Calculated properties

Pt2Ag (space group P-3m1); r²SCAN; computed E_gap: 0.0 eV
Fe3 Si1 (space group Pm-3m); r²SCAN; μ_Fe: 2.65 Bohr magnetons; μ_Si: -0.16 Bohr magnetons; vs lab value: Fe3 Si1 (Fm-3m): ordered moment = 1.2 μB (for Fe)
CsCuPo (space group C2/m); r2SCAN+rVV10 shifted to the HSE06 gap; n(589 nm) at 32° from c: 2.35; refractive index along the b axis at 589 nm: 3.06; real part of the refractive index at 589 nm with the electric field 46° off the a axis: 3.10
Au4 La3 Si4 (space group Immm); r²SCAN; Drude plasma energy ħΩ_p: 2.54 eV; square root of the mean-square Fermi velocity: 4.45 ×10⁵ m/s; λ × ρ_0: 37.5 ×10⁻¹⁶ Ω m²; ω_p,min: 1.73 eV; largest principal value of ω_p: 3.60 eV; resistivity scaling figure of merit ρλ for the best axis: 20.3 ×10⁻¹⁶ Ω m²
Ca1 F9 Pb2 Rb3 (space group P-3m1); r2SCAN shifted to the HSE06 gap; long-wavelength limit of the optical refractive index n_∞: 1.57; optical dielectric constant: 2.48; refractive index at 589 nm: 1.60; long-wavelength birefringence: 0.003; birefringence at 589 nm: 0.003; V_d: 35
Mn2 O12 S3 (space group P21/c); r2SCAN+U; number of 3d electrons per manganese atom in filled states: 4.9; VBM-referenced center of mass of the occupied Mn 3d partial DOS: -3.67 eV; number of 3p electrons per sulfur atom in filled states: 1.2; VBM-referenced center of mass of the occupied S 3p partial DOS: -6.83 eV; number of 2p electrons per oxygen atom in filled states: 4.9; VBM-referenced center of mass of the occupied O 2p partial DOS: -3.60 eV
Co3 Cr3 Mn2 O16 (space group Cm); r2SCAN+U; net magnetic moment μ: 0.6 μB per atom
Cl6 In2 La1 Rb1 (space group R3); r2SCAN+rVV10; ⟨q_Bader⟩(Rb): 0.86 e; ⟨q_Bader⟩(La): 2.11 e; ⟨q_Bader⟩(In): 0.79 e; ⟨q_Bader⟩(Cl): -0.76 e